Simulation summary

CdI2-type HfSe2, ε_biax = +1.5% in the (0001) plane by PBE+D3(BJ) (remark: without LO-TO splitting) => highest optical phonon frequency at Γ 211 1/cm
bcc Au by revPBE => volume 18.3 Å³/atom [experiment: Au (Fm-3m): volume 16.96 Å³/atom (diffraction)]